First-principles data

crystal  symmetry  case  expt.  theory  remark  result
gas-phase reaction Al2(CH3)6 → 2 Al(CH3)3  -  -  -  ωB97M-V//PBE0-D3(BJ) in PySCF  not checked against measurements  reaction enthalpy for dissociation at 298 K 88.0 kJ/mol
C14 HfAl₂  -  -  a = 5.25, c = 8.68 Å  r2SCAN  -  cell parameter a 5.231 Å; lattice parameter c 8.650 Å
gaseous Nb(NH2)2⁻  -  triplet, anion of: diamidoniobium  -  ωB97M-V//ωB97X-D3(BJ)  the singlet is spin-contaminated, so the true gap is probably about twice this  singlet–triplet electronic energy gap (ES − ET) 0.38 eV
4-formula-unit perovskite SrTiO₃ cell containing 1 Bi and 1 Li in place of Sr atoms  -  lowest-energy configuration found, zero stress, space group Pm, pseudocubic axes with a ≤ b ≤ c  -  r2SCAN+rVV10  not checked against measurements; the cell is polar, so this may be a frozen ferroelectric's response; omits the quantum motion that keeps real SrTiO3 non-polar; includes local shifts around the defects  ionic polarization P_ion (nominal charges) 47.0 μC cm⁻²
YPdAl  Pnma, #62  r2SCAN-optimized geometry with lattice parameters b < a < c  -  LAK + Boltzmann transport with a constant mean free path  the same calculation in r2SCAN missed its lab check  nH(295 K) from the magnitude of the mean Hall coefficient 3.65 ×10²² cm⁻³; μH/λ at 295 K (mean free path λ in nm) 0.865 cm²/Vs
α-cristobalite SiO₂(101) with single silanols (one OH per surface Si) at 4.9 per nm²  -  reaction O-Hf(NEtMe)3* + H2Se → O-Hf(NEtMe)2(SeH)* + HNEtMe (co-reactant's ligand exchange; following O-H* + Hf(NEtMe)4 → O-Hf(NEtMe)3* + HNEtMe; the grafted Hf is bonded to one O and one OH of the surface), lateral cell area of 1.63 nm²  -  RPBE//r2SCAN+rVV10  not checked against measurements; other bonds change too  energy of the separated products relative to the separated reactants -1.63 eV; E_rxn with the gaseous product still adsorbed, relative to the separated reactants 0.40 eV
Ru(0001) with one hcp-bound O atom per four top-layer Ru atoms (2×2 periodicity)  -  C atom (bonded to 3 H and Si; one of 3 alike) of intact adsorbed SiMe3F, surface coverage 0.99 nm⁻²  -  RPBE ΔSCF on r2SCAN+rVV10 geometries  its lab check passed, but had no case like this; the hole is probably overscreened in this small cell  binding energy Eb of the carbon 1s level with respect to the Fermi energy after calibration to one experimental line 284.48 eV
isolated neutral Ca–Pd atom pair  -  head-on approach along the lowest potential curve found, at the stated c.m. energy  -  scalar-relativistic ωB97M-V  not checked against measurements  minimum approach distance at an energy of 1 eV 1.813 Å; minimum approach distance at an energy of 3 eV 1.700 Å; minimum approach distance at an energy of 10 eV 1.507 Å; minimum approach distance at an energy of 30 eV 1.290 Å; minimum approach distance at an energy of 100 eV 1.031 Å; minimum approach distance at an energy of 300 eV 0.807 Å
SiFCl + Cl channel of gas-phase SiFCl₂ dissociation  -  -  -  r2SCAN-D4//ωB97X-D3(BJ)  not checked against measurements  bond strength (BDE, 0 K) 3.08 eV
rutile TiO2  P42/mnm  Ag on Ti's site, net spin 0 μB at charge -1 and 1 μB at charge -2, in a metastable form at charge -2  -  DD-r2SCAN + one-dimensional multiphonon theory with HSE06 coupling  the spin is unsure; a lower electronic state was found; depends on the cell's size; the host also self-traps holes; other routes probably dominate; such values missed their lab check badly, and real capture can be far faster  direct multiphonon-emission cross section for valence-band hole capture at 300 K, q = -2 1.6e-17 cm²
theta-tantalum nitride  -  vacancy-mediated gallium diffusion on the tantalum sublattice, path: the lowest for long-range travel within one plane  -  RPBE  not checked against measurements  migration energy ΔEm 2.89 eV
Mo2Ni6P3  Pmmn  r2SCAN structure, axes a < c < b  -  HSE06 + Boltzmann transport with a constant mean free path  the same calculation in r2SCAN missed its lab check  nH(295 K) from the magnitude of the mean Hall coefficient 1.09 ×10²² cm⁻³; μH/λ at 295 K (mean free path λ in nm) 2.67 cm²/Vs
single Fe atom on freestanding 1H-TaS₂ monolayer with one S vacancy in the top S layer  -  relaxed adsorption geometry, approach from above  -  rev-vdW-DF2  the same calculation in r2SCAN+rVV10 missed its lab check  atom height above the monolayer mid-plane 1.79 Å
amorphous indium gallium zinc oxide with an atomic ratio of In:Ga:Zn = 10:1:1  -  O atom (bonded to 3 In; to 4 In without the defect; 1.88 Å from the defect) at interstitial H (charge -1; as a hydroxyl; nearest metals In at 2.4 Å, In at 2.5 Å, In at 2.6 Å, In at 2.9 Å and In at 3.1 Å)  -  HSE06 on r2SCAN geometries  such values missed their lab check; a learned potential made the glass; it may ionize in a larger cell; metals trap two of the electrons, and in HSE06 such forms are almost never as stable as charge +1  oxygen-17 quadrupolar coupling C_Q 1.94 MHz
ordered In₀.₇₅Al₀.₂₅As  P4̄3m, #215  hydrogen interstitial defect, ordered phase of the alloy, optimal growth conditions for incorporation, H chemical potential -0.71 eV relative to its elemental reference  -  r2SCAN+rVV10 with HSE06 band edges  a lower state may be missing; not checked against measurements  formation energy at the VBM for charge state +1 1.12 eV; formation energy at the VBM for charge state -1 2.78 eV; defect formation enthalpy with the Fermi energy at midgap 1.63 eV
ZnCl₂* dissociation to ZnCl* + Cl* at the (110) surface of tungsten  -  -  -  harmonic transition-state theory on RPBE//rev-vdW-DF2  no saddle was found on the path; a reactant or product has no intact minimum  log10 of the backward rate constant in site⁻¹ s⁻¹ at 300 °C and unit coverages 7.8
silicon-I  -  scandium interstitial defect, charge 0, spin 3/2, about Td symmetry, nucleus: Si with 4 Si at 2.35 to 2.36 Å, 5.96 Å from the atom with the most spin, mean of 12 alike  -  r2SCAN on HSE06 geometries  the ground state is unsure; sensitive to the k-mesh  Voronoi spin population of the atom 0.009 electrons
Ga dangling bond (backed by three N) with Si in place of the Ga near the interface of Si3N4 on the polar faces of GaN  -  at a depth of 0.6 Å in GaN, measured from interface 1 between its Ga face (0001) and Si₃N₄  -  HSE06  one site in one model  integrated spin density in charge state +1 1 μ_B; shortest bond length of the Si atom, to N, charge state +1 1.768 Å; IAO partial charge on Si (charge state +1) 1.09 e; highest Hirshfeld atomic spin density, on Si, q = +1 0.54 μ_B
zinc-blende InP  F-43m  S on P's site, charge +1, no free-carrier scattering  -  r2SCAN + T-matrix and Boltzmann transport  this method missed its lab check on dopants that give free carriers; the defect's scattering is probably a little low  defect density required to reduce the lattice thermal conductivity by 10% at 300 K 2.2e+19 cm^-3; defect density required to reduce the lattice thermal conductivity by 50% at 300 K 3.5e+20 cm^-3
isolated slab with 2 metal-atom layers built from bulk P21/c Hf₀.₅Zr₀.₅O₂ in the (001) orientation  -  alternating Hf and Zr planes, bare surfaces  -  r2SCAN+rVV10  not checked against measurements; it may have no barrier to the lower form; only metastable  average bond length d_avg in cation layer 1 counted from the side where the vacuum level is higher 2.067 Å; average bond length d_avg in cation layer 2 counted from the side where the vacuum level is higher 2.051 Å
isolated neutral As–Rh atom pair  -  most stable electronic state found, E = 0 for the dissociated atoms  -  scalar-relativistic CCSD(T)  not checked against measurements  interaction potential at an internuclear distance of 0.45 Å 3116.6 eV; interaction potential at an internuclear distance of 0.5 Å 2221.0 eV; interaction potential at an internuclear distance of 0.6 Å 1180.0 eV; interaction potential at an internuclear distance of 0.7 Å 683.7 eV; interaction potential at an internuclear distance of 0.8 Å 419.7 eV; interaction potential at an internuclear distance of 0.9 Å 263.6 eV
reaction Mo(N(CH3)2)2(NH3)* → Mo(HN(CH3)2)(N(CH3)2)(NH2)* on Mo/N-terminated β-Mo2N(001)  -  -  -  rev-vdW-DF2  close to its periodic image, so may depend on the cell's size; further bonds break past the saddle  N-H bond length in the transition state (breaking bond) 1.43 Å; nitrogen-hydrogen distance in the activated complex (bond being formed) 1.22 Å; magnitude of the imaginary frequency at the transition state in the rigid-slab approximation 841 cm⁻¹; transition-state net Bader charge of the adsorbate -0.32 e; ZPE correction to Ea,fwd -0.14 eV
gaseous BMe2(SiMe3)  -  -  -  PBE0-D3(BJ)  -  total dipole moment 0.38 D; highest occupied molecular orbital eigenvalue, ε_HOMO -6.87 eV; calculated energy difference between the LUMO and the HOMO 5.89 eV; ZPE correction to the electronic energy 491.8 kJ/mol; molar entropy under standard conditions of pressure, 298 K 458 J/(mol K); ω of the strongest IR band (harmonic) 871 cm⁻¹
the gas-phase dissociative ionization e⁻ + Mn(CO)2 → Mn(CO) + CO⁺ + 2 e⁻  -  -  -  ωB97M-V//ωB97X-D3(BJ)  not checked against measurements; a ligand is only loosely held, with no true bond  thermochemical threshold Eth(0 K) 14.23 eV
CH₃CH₂CH₂C* → CH₃CH₂CHC* + H* on the Al-terminated RuAl(100) surface  -  -  -  optB88-vdW//rev-vdW-DF2  the same calculation in rev-vdW-DF2 missed its lab check  transition-state energy relative to the adsorbed reactant 0.54 eV
Nb_5 cluster on 1L-MoS₂  -  -  -  r2SCAN+rVV10  this method missed its lab check; reactions weren't searched for, so a lower one may exist  relative energy of the surface-bond-cleaving geometry versus the lowest-lying intact geometry -3.97 eV
Ag substituting for one Ni atom at a depth of 0.7 Å in Si-terminated NiSi₂(111)  -  off-site relaxation of Ag  -  rev-vdW-DF2  this method missed its lab check on pure metals; reference state: metastable, as a structure with a displaced host atom lies lower  segregation energy relative to the equivalent site 3.8 Å below the surface (negative if this site is favored) -1.10 eV
O vacancy near the amorphous HfO₂/amorphous InGaZnO₄ interface  -  d = 6.3 Å from interface 1 into a-InGaZnO₄, first shell 2 Ga / 1 In, EF = EV (a-InGaZnO₄), μ ref. O₂ molecule  -  HSE06  one site in one model; includes a wider rearrangement of the stack; not converged with the cell's size; not checked against measurements  formation energy, charge state 0 3.65 eV
PhSH adsorbed on hydroxylated monoclinic HfO2(-111), with 2.3 terminal OH and 2.3 bridging OH per nm²  -  molecular adsorbate, areal density 0.76 nm⁻²  -  r2SCAN+rVV10  -  net atoms-in-molecules (Bader) charge on the adsorbate 0.04 e; vacuum energy level shift on adsorption -0.20 eV
gaseous CI3  -  name: triiodomethyl radical  -  ωB97X-D3(BJ)  -  stockholder (Hirshfeld) charge on C -0.18 e; Hirshfeld charge per I atom 0.06 e; Hirshfeld Nα − Nβ for the C atom 0.62; integrated spin density on each I atom (Hirshfeld partitioning) 0.13
Yb-substituted polar orthorhombic HfO₂ with Yb on 6.25% of cation sites and 1.56% of the O sites vacant to compensate it  -  cell and ions relaxed to zero stress, single Hf₃₀Yb₂O₆₃ SQS cell  -  LDA  not checked against measurements  mean high-frequency relative permittivity 5.09
the first transition state in the aqueous cleavage of the Si-C bond of Si(OH)3-CH(SiH3)2 (a cluster model of SiC or SiCO) by acid hydrolysis with H3O⁺  -  3 further explicit waters, etchant at 1 mol/L, dissociative path; at this point: H transfer  -  ωB97M-V/SMD//B3LYP-D4  -  Si-C Wiberg bond order (bond to the leaving group) 0.52; net atomic charge of the silicon centre from intrinsic atomic orbitals 1.89 e; IAO charge on the leaving C -1.29 e